Calculated properties

Within PET-OMAD-S (machine-learned potential), high-temperature clinoenstatite (MgSiO3) (C2/c) (+1% uniaxial strain along [100]) is found to have an energy relative to the unstrained cell of 0.425 meV/atom and a uniaxial stress, positive in tension of 1.234 GPa.
BiScO3 (bismuth scandate) (R3c, #161) was studied in DFT (LDA), where its volume equals 13.2 Å³/atom. Experimentally, BiScO3 (C2) has a volume of 13.73 Å³/atom (diffraction).
Al1 N3 Sc2 (P-3m1, #164) (ordered P-3m1 structure with 17% unlike-atom pairs) was studied in PBE0, where its calculated band gap equals 1.86 eV.
gamma-dicalcium silicate ((010) plane strained biaxially by -1.2%) was studied in DFT-PBEsol, where its volume equals 13.5 Å³/atom. Experimentally, unstrained Ca2SiO4 (Pnma) has a volume of 13.72 Å³/atom (diffraction).
Within DFT-PBE, Ta2NbBiO10 (Pm) is found to have a density of 6.564 g/cm³, a mean distance to the nearest neighbour of 1.932 Å, a lattice constant a of 3.960 Å, a lattice constant b of 3.910 Å, a lattice constant c of 13.46 Å and a β of the conventional cell of 90.07 °.
As1 Co1 Y1 (P63/mmc, #194) was studied in DFT-PBE, where its net moment equals 0.00 μB/atom.
Within PBE0, F4 Fe1 K1 Na1 (Amm2, #38) (remark: doubtful: the run may have ended in a false, metastable or unconverged electronic or spin state) is found to have a largest spin moment on one atom of 3.389 μB.
C3 Si2 W1 (P3m1, #156) was studied in DFT-PBEsol, where its energy of formation equals 0.13 eV/atom.
Within DFT (r2SCAN), Hf1 O7 Sr3 Ti1 (I4mm, #107) is found to have a hole mass (harmonic mean over directions) of 1.431 m_e.
Within DFT-PBE, Hf1 Ta1 (Cmmm, #65) is found to have an energy of formation of 0.16 eV/atom.
Within PBE+U, Fe1 K2 O6 Sn2 (C2221, #20) is found to have an energy of formation of -1.83 eV/atom.
Au1 Zr3 (Pm-3n, #223) (in the unit cell of Ta3Au) was studied in PET-OMat-S (machine-learned potential) (remark: without LO-TO splitting), where its top optical phonon equals 260 cm-1.
ordered YIn0.5Ga0.5O3 (P-6m2, #187) (P = 8 GPa) was studied in HSE06@PBE, where its calculated smallest direct gap equals 4.550 eV.
Si5 Sn7 (P3m1, #156) ((0001) plane strained biaxially by -2%) was studied in DFT-PBEsol, where its calculated band gap equals 0.00 eV.
Ga2 Hf3 W3 (R32, #155) ((0001) plane strained biaxially by +1%) was studied in LAK, where its density of states within about 0.2 eV of the Fermi level equals 0.855 states/eV per atom.
Within DFT (LDA), Mo3 N4 V1 (P-3m1, #164) is found to have a calculated band gap of 0.00 eV.
Within PET-OMAD-S (machine-learned potential), Re3 S3 Sb2 (P-62m, #189) is found to have a lowest optical phonon at the zone centre (negative if imaginary) of 88.53 cm⁻¹.
α-InI3O9 was studied in DFT-PBEsol (remark: without LO-TO splitting), where its top optical phonon equals 811 cm-1.
Within DFT-PBE, PtPd2Ni3Si3 (Pm) (-2% biaxial strain in the (001) plane) is found to have a longest distance from Pd to its first shell of neighbours of 2.985 Å and a strain normal to the (001) plane of 2.661 %.
AuBr (gold(I) bromide) (P42/ncm, #138) ([100] axis strained by +2%, remaining dimensions unchanged) was studied in PBE+D3(BJ), where its lowest optical phonon at the zone centre (negative if imaginary) equals 19.91 cm⁻¹, its mean electronic relative permittivity equals 6.038 and its long-wavelength refractive index (mean over directions) equals 2.457.
Within DFT-PBE, ordered SnS0.5Se0.5 (R-3m, #166) is found to have a lattice constant a of 4.208 Å, a lattice constant c of 20.60 Å, a density of 5.495 g/cm³ and a mean distance to the nearest neighbour of 2.955 Å.
layered LiMoO2 (R-3m, #166) was studied in LDA+U, where its density of states within about 0.2 eV of the Fermi level equals 0.250 states/eV per atom and its mean Fermi velocity equals 6.536 10⁵ m/s.
Within r²SCAN+SOC, ordered Ge0.2Si0.8 (C2/m, #12) is found to have a volume of 20.6 Å³/atom.
Within DFT-PBEsol, 413 MAX phase Ti4AlN3 ((0001) plane strained biaxially by +0.8%) is found to have a volume of 11.2 Å³/atom. When unstrained Ti4AlN3 (P63/mmc) is measured, the volume is 11.33 Å³/atom (diffraction).